HfPtSeSTe<sub>2</sub>, isolated sheet
functional: PBE
computed E<sub>g</sub>: 0.00 eV

Ga<sub>3</sub>AsSb<sub>2</sub> (Imm2), (010) face, 6.3 Å thick layer
functional: PBEsol
computed E<sub>g</sub>: 0.00 eV

SiGe (Cm), neutral Ge vacancy defect (v<sub>Ge</sub>) (next to 1 Ge and 3 Si), 36-atom simulation cell
functional: r2SCAN
remark: doubtful
net spin magnetic moment per cell: 0.252 μB
maximum spin magnetic moment on a single atom: 0.064 μB

Zr<sub>2</sub>TiN<sub>3</sub> (P-3m1), Mo on the Ti site (Mo<sub>Ti</sub>), 1 of 4 replaced
functional: PW91
DOS near E<sub>F</sub> (about ±0.4 eV): 0.351 states/eV per atom

CuBiSCl<sub>2</sub> (Cmcm)
functional: HSEsol
computed smallest direct gap: 1.616 eV
experimental value: band gap 1.25 eV (orthorhombic Cmcm, powder, UV-vis-NIR diffuse reflectance)

Ge<sub>5</sub>Si<sub>3</sub> (P1), neutral Ge vacancy defect (v<sub>Ge</sub>) (site 10 of 10), 32-atom simulation cell
functional: PBE
average outward displacement of the defect's nearest neighbors: -0.150 Å
maximum atomic displacement in the host lattice: 0.466 Å

TiZrNTe2, V substituting for Zr in a sheet, 1 in 7
functional: PBEsol
DOS near E<sub>F</sub> (about ±0.4 eV): 0.462 states/eV per atom

Ga<sub>4</sub>TeSe<sub>2</sub>S (P3m1), neutral antisite Se on the Te sublattice (Se<sub>Te</sub>), 32-site supercell, all Δμ = 0 relative to the elemental phases
functional: PBE+D3(BJ)
energy of formation: -0.74 eV

silicon carbide (SiC) (R-3m), (11-20) face, 4.6 Å thick layer
functional: LDA
surface energy: 2.62 J m-2
experimental value: SiC (hexagonal, P63mc): mean surface energy 3 J/m²

CuGaSSe (Cc), (010) face, 7.7 Å thick layer
functional: PBE
computed E<sub>g</sub>: 1.32 eV
experimental value: bulk CuGaSSe (I-42d): optical gap 1.92 eV (absorption)

Al<sub>2</sub>B<sub>2</sub>AsP<sub>2</sub>Sb (P1)
functional: SevenNet-0 (machine-learned potential)
volume: 18.2 Å³ per atom

TiNbB<sub>2</sub> (Pmn2<sub>1</sub>)
functional: PBEsol
DOS near E<sub>F</sub> (about ±0.2 eV): 0.386 states/eV per atom

SrCaBr<sub>2</sub>Cl<sub>2</sub> (R3m)
functional: PBE
electron effective mass: 0.34 mₑ

KGeI3 (R3m)
functional: rSCAN
electron effective mass: 0.41 mₑ

Ga8Se7S, sheet
functional: HSE06@PBE
computed widest gap in the density of states around E<sub>F</sub>: 2.962 eV
computed ε(lowest unoccupied) − ε(highest occupied): 2.962 eV

Na<sub>3</sub>AgI<sub>4</sub> (P-43m)
functional: PBE
volume: 43.2 Å³ per atom